At the r²SCAN+D4 level, hexagonal Rb3Sb (P63/mmc) (remark: doubtful: it includes the strain energy of another functional's geometry) shows a formation energy from the elements of -0.49 eV atom⁻¹.
Experiment gives HfB2 (P6/mmm) a Poisson's ratio of 0.12 (polycrystal) and a Debye temperature of 550 K. According to DFT-PBEsol, AlB2-type HfB2 (P6/mmm) has a stiffness matrix element C33 of 460.9 GPa, a stiffness matrix element C44 of 272.6 GPa, an isotropic Poisson ratio (VRH) of 0.136, a polycrystalline longitudinal elastic wave velocity vl of 7.242 km/s, a polycrystalline transverse sound velocity of 4.699 km/s and a Debye temperature from elastic constants of 718.7 K.
At the DFT-HSE06 level, Cl substituting for Se in a sheet of WMoS2Se2 (under +2.25% of biaxial strain in its plane, 12.5% Cl) shows a conduction band minimum below the vacuum level of 4.10 eV.
Experimentally, Co2Al5 (P63/mmc) has a volume of 13.67 Å³/atom (diffraction). According to DFT (LDA), Co2Al5 (C2/m) has a volume of 13.2 Å³/atom.
At the HSE06@PBE level, the (010) facet of MgSiSb2 (Pna21) (4.5 Å thick film) shows a calculated lowest direct bandgap of 1.414 eV.
According to DFT-HSE06, the (11-20) facet of ordered Si0.5Ge0.25Sn0.25 (R3m) (film thickness: 6.2 Å, termination: H) has a calculated band-gap energy of 2.11 eV.
According to PET-MAD-S 1.6 (machine-learned potential), Bi on the Pb site (site 1 of 5) in Pb5S3SeTe (R3m) (1 out of 20) has a substitution energy of 1.08 eV.
According to MACE-MPA-0 (machine-learned potential), neutral Sc on the Se site in Sc3NSe3 (P-62m) (28 atoms per supercell, pure elements as reference) (remark: doubtful: it includes the strain energy of another functional's geometry) has an energy of formation of 1.46 eV.